{"compound": "CdZn3", "space_group": "Pmm2", "method": "PBE", "calculated bandgap [eV]": 0.00}
{"compound": "Pb2BiNbO6", "space_group": "Amm2", "system": "-3% biaxial strain in the (010) plane, other dimensions held", "method": "mBJ", "orientationally averaged effective hole mass (harmonic average) [m0]": 0.728}
{"compound": "orthorhombic WTiO4", "space_group": "No. 65", "system": "at 8 gigapascals", "method": "PBE", "DOS within ~0.2 eV of E_F [states/eV per atom]": 0.592}
{"compound": "hexagonal Y3TiO6", "space_group": "No. 189", "method": "r²SCAN", "formation enthalpy [eV/atom]": -3.48}
{"compound": "GeSiO4", "space_group": "I-4", "system": "+0.75% biaxial strain in the (001) plane", "method": "PBE", "lattice strain perpendicular to the (001) planes [%]": -0.523}
{"compound": "Mn2CoCuSb2", "space_group": "R3m", "method": "PET-OMat-S (machine-learned potential)", "remark": "without LO-TO splitting", "highest-frequency Γ mode without LO–TO splitting [cm-1]": 234}
{"compound": "monoclinic W4S5Se3", "space_group": "No. 6", "system": "(001) plane strained biaxially by -0.5%", "method": "PBE+D3(BJ)", "lattice parameter a [Å]": 5.511, "b lattice parameter [Å]": 3.183, "c lattice constant [Å]": 12.43, "ρ [g/cm³]": 8.627, "nearest-neighbor distance averaged over all atoms [Å]": 2.436, "shortest Se–neighbor distance in the first coordination shell [Å]": 2.520}
{"compound": "orthorhombic SrPtZn", "space_group": "No. 46", "method": "PBE", "first-shell Zn bond distance (max.) [Å]": 2.783}
{"compound": "monoclinic Ga5P3As2", "space_group": "No. 8", "method": "PET-OMat-S (machine-learned potential)", "volume [A^3/atom]": 22.0}
{"compound": "orthorhombic Ta2NbSi6", "space_group": "No. 21", "method": "r²SCAN", "formation enthalpy [eV/atom]": -0.48}
{"compound": "tetragonal Ru3NiGe6", "space_group": "No. 116", "method": "PBE", "net spin moment [Bohr magnetons per atom]": 0.00}
{"compound": "Si2GeO6", "space_group": "C2", "method": "GW (G0W0 from PBE)", "calculated bandgap [eV]": 7.66}
{"compound": "trigonal In3GaAl2N6", "space_group": "No. 156", "system": "ε_[11-20] = +1.6%, uniaxial", "method": "PBE", "lattice parameter a [Å]": 3.363, "c lattice constant [Å]": 16.46, "ρ [g/cm³]": 5.628, "nearest-neighbor distance averaged over all atoms [Å]": 1.997, "shortest Ga–neighbor distance in the first coordination shell [Å]": 1.952, "first-shell Ga bond distance (max.) [Å]": 2.046}
{"compound": "tetragonal AuSn3", "space_group": "No. 123", "method": "PBE", "calculated bandgap [eV]": 0.00}
{"compound": "phenacite-type Ge3N4", "system": "initial space group P63/m", "method": "PBEsol", "remark": "without LO-TO splitting", "highest-frequency Γ mode without LO–TO splitting [cm-1]": 890, "observed": "Ge3N4 (Fd-3m): highest zone-centre phonon = 854 cm⁻¹ (polycrystal, Raman)"}
{"compound": "hexagonal Ta2Fe3Ga", "space_group": "No. 194", "method": "revTPSS", "DOS within ~0.4 eV of E_F [states/eV per atom]": 0.771, "electron spin polarization in an energy window around E_F [%]": 24.19, "largest on-site spin moment [μB]": 1.688}
{"compound": "TaTi2C2Si", "space_group": "P3m1", "method": "r²SCAN", "remark": "doubtful: the average over energy may be far from the value at the Fermi level itself, and can even change the other way", "DOS within ~0.4 eV of E_F [states/eV per atom]": 0.322}
{"compound": "trigonal Al4TeSeS2", "space_group": "No. 156", "method": "optB86b-vdW", "calculated direct band gap [eV]": 1.132}
{"compound": "monoclinic InGaO3", "space_group": "No. 8", "system": "(010) plane strained biaxially by -0.8%", "method": "HSE06+D4", "calculated bandgap [eV]": 3.16, "observed": "unstrained InGaO3 (β-Ga2O3 type, C2/m): band gap = 3.3 eV (approximate)"}
{"compound": "trigonal CsRbZrF6", "space_group": "No. 164", "system": "ε_[1-100] = +1.5%, uniaxial", "method": "r²SCAN", "remark": "doubtful", "m_e* [m0]": 4.22}
{"compound": "rhombohedral Zr3CN", "space_group": "No. 161", "system": "(0001) plane strained biaxially by +1.2%", "method": "PBE", "DOS within ~0.2 eV of E_F [states/eV per atom]": 0.793, "E_strained − E_unstrained [meV/atom]": 5.047, "average in-plane stress (tensile positive) [GPa]": 4.409}
{"compound": "rhombohedral MgRuPBi", "space_group": "No. 160", "method": "SevenNet-0 (machine-learned potential)", "volume [A^3/atom]": 22.5}
{"compound": "MnP-type WP", "method": "RPBE", "calculated bandgap [eV]": 0.00, "observed": "band gap = 0 eV (a metal, no gap)"}
{"compound": "Li2PbMgAsPO8", "space_group": "P3", "method": "PBEsol", "volume [A^3/atom]": 11.2}
{"compound": "orthorhombic Fe7Ga5BSi2", "space_group": "No. 51", "method": "PBE", "largest on-site spin moment [μB]": 1.710}
{"compound": "cubic LaLi2In", "space_group": "No. 225", "system": "at 2 gigapascals", "method": "RPBE+D3", "DOS within ~0.2 eV of E_F [states/eV per atom]": 0.273, "average Fermi velocity [10⁵ m/s]": 3.793}
{"compound": "Mn2CoNiSb2", "space_group": "R3m", "system": "at 12 GPa", "method": "PW91", "DOS within ~0.2 eV of E_F [states/eV per atom]": 0.317, "electron spin polarization in an energy window around E_F [%]": 99.74, "largest on-site spin moment [μB]": 3.297}
{"compound": "monoclinic Mg5HgO6", "space_group": "No. 12", "method": "r²SCAN", "remark": "doubtful: it includes the strain energy of another functional's geometry", "formation enthalpy [eV/atom]": -2.47}
{"compound": "trigonal In2GaN3", "space_group": "No. 156", "method": "PBEsol", "volume [A^3/atom]": 14.1}
{"compound": "paraelectric LiNbO3", "space_group": "R-3c", "system": "+1% biaxial strain in the (0001) plane, other dimensions held", "method": "HSE06@PBE", "calculated direct band gap [eV]": 4.484, "observed": "unstrained LiNbO3 (R3c): smallest direct gap = 4.12 eV (optical absorption)"}
{"compound": "PbZn3Se2Te2", "space_group": "Pm", "method": "PBE", "⟨d⟩ from the Zn site to its 4 NNs [Å]": 2.608}
{"compound": "PrTiO3", "space_group": "R-3c", "system": "+2% biaxial strain in the (0001) plane, other dimensions held", "method": "PBE", "DOS within ~0.2 eV of E_F [states/eV per atom]": 1.248, "electron spin polarization in an energy window around E_F [%]": 72.71, "largest on-site spin moment [μB]": 2.187, "E_strained − E_unstrained [meV/atom]": 11.87, "average in-plane stress (tensile positive) [GPa]": 7.783, "observed": "unstrained PrTiO3 (phase not stated): ordered moment = 1.35 μB (for Pr, 7 K, neutron diffraction)"}